Computed values

## K4TlInCl6 (C2/m), +1.5% biaxial strain in the (010) plane, other dimensions held
CAM-B3LYP results
calculated lowest direct bandgap: 7.156 eV

## ordered NaBr0.5I0.5 (Imma)
HSE06 hybrid DFT results
calculated lowest direct bandgap: 4.526 eV

## CaZrO3 (calcium zirconate) (I4/mcm)
r2SCAN meta-GGA results
calculated lowest direct bandgap: 4.297 eV

## Pb4Sr2O4BrCl3 (P1), biaxially strained by -3% in the (001) plane
rMS-RPBEl results
calculated lowest direct bandgap: 2.438 eV

## PbMg2Se2Te (Immm)
HSE06 hybrid DFT results
calculated lowest direct bandgap: 1.860 eV

## BiInCs2Br6 (Fm-3m), +2% (001) biaxial strain, out-of-plane dimension fixed
evGW0@PBEsol results
calculated lowest direct bandgap: 1.994 eV

## ZrHfSeO5 (Pm), [010] axis strained uniaxially by -1%
r2SCAN50 results
calculated lowest direct bandgap: 4.416 eV

## P2O3 (phosphorus trioxide) (R3m)
HSE06+D3 results
calculated lowest direct bandgap: 5.658 eV

## CuLiRbP (P21/m)
HSE06 hybrid DFT results
calculated lowest direct bandgap: 1.675 eV
m_h* (harmonic average over directions): 0.385 mₑ

## W3Se3S2Te (Cm), +6.75% [100]/[010] shear strain
vdW-DF3-opt1 results
calculated lowest direct bandgap: 1.273 eV

## CaBAsO5 (P3121), in the CaBPO5 lattice
r2SCAN meta-GGA results
calculated lowest direct bandgap: 4.048 eV

## Nb3O5 (P1)
HSE06 hybrid DFT results
calculated lowest direct bandgap: 0.487 eV

## RhLi3H6 (C2/m)
vdW-DF2 results
calculated lowest direct bandgap: 3.747 eV

## benzene I (C6H6)
HSE06+D3(BJ) results
calculated lowest direct bandgap: 5.562 eV
m_h* (harmonic average over directions): 2.379 mₑ
observed: band gap 8.0 eV (upper end of the quoted range of measured gaps)

## stibnite antimony sulfide, uniaxially strained by +1.5% along [001], zero transverse strain
sX-LDA results
calculated lowest direct bandgap: 1.634 eV
observed: unstrained Sb2S3 (Pnma): smallest direct gap 1.72 eV (single crystal, direct, optical absorption)

## C20H8Cl4N2 (P21/c), at 2 GPa
r2SCAN meta-GGA results
calculated lowest direct bandgap: 0.437 eV

## Zn3BeTe4 (P-4m2)
r2SCAN meta-GGA results
calculated lowest direct bandgap: 2.202 eV

## MoCaSe4 (I41/a)
HSE06 hybrid DFT results
calculated lowest direct bandgap: 0.845 eV
m_h* (harmonic average over directions): 0.900 mₑ

## V2S5 (vanadium pentasulfide) (Pmmn)
r2SCAN meta-GGA results
calculated lowest direct bandgap: 0.751 eV

## PtRbCsC2 (P3m1)
HSE06 hybrid DFT results
calculated lowest direct bandgap: 1.936 eV

## MgZn2F6 (P-31m)
r2SCAN meta-GGA results
calculated lowest direct bandgap: 5.594 eV

## chalcopyrite AgGaSe2 (I-42d)
HSE06@PBE results
calculated lowest direct bandgap: 1.313 eV
observed: band gap 1.83 eV (direct)

## MgPbSe2 (Amm2)
evGW0@r2SCAN results
calculated lowest direct bandgap: 1.667 eV

## C10H18Br2N4S2Sn (P-1)
HISS results
remark: doubtful: the cell's symmetry or starting geometry may have kept it from a lower structure
calculated lowest direct bandgap: 4.935 eV
m_h* (harmonic average over directions): 2.685 mₑ

## LiNa3B4C4 (P-6m2)
HSE06 hybrid DFT results
calculated lowest direct bandgap: 1.738 eV

## Li2TiBr6 (P-31m)
RS-DDH results
calculated lowest direct bandgap: 2.995 eV

## CuBiO2 (P21/m), -1.5% biaxial strain in the (001) plane
DFT-LDA results
calculated lowest direct bandgap: 1.286 eV

## chalcopyrite cadmium silicon arsenide
sX-LDA results
calculated lowest direct bandgap: 1.130 eV
observed: band gap 1.6 eV (chalcopyrite, 298 K)

## B8 barium oxide, -2.4% (11-20) biaxial strain, out-of-plane dimension fixed
HSE06 hybrid DFT results
calculated lowest direct bandgap: 3.817 eV
median optical transition energy E_med: 9.825 eV
total energy per atom referenced to zero strain: 14.48 meV per atom
average in-plane stress (σ_xx + σ_yy)/2 (tensile > 0): -4.697 GPa
observed: unstrained BaO (NaCl type, Fm-3m): smallest direct gap 3.98 eV (single crystal, 2 K, direct gap at X point)

## BP (boron phosphide) (P63/mmc), biaxially strained by -0.75% in the (0001) plane
B1WC results
calculated lowest direct bandgap: 1.434 eV
observed: BP (F-43m): smallest direct gap 4.25 eV (film, photo- and electroreflectance)

## ScCs3Br6 (Fm-3m)
HSE06 hybrid DFT results
calculated lowest direct bandgap: 4.808 eV

## C6H10O3 (P32), at 6 GPa
GW (G0W0 from HSE06) results
calculated lowest direct bandgap: 8.191 eV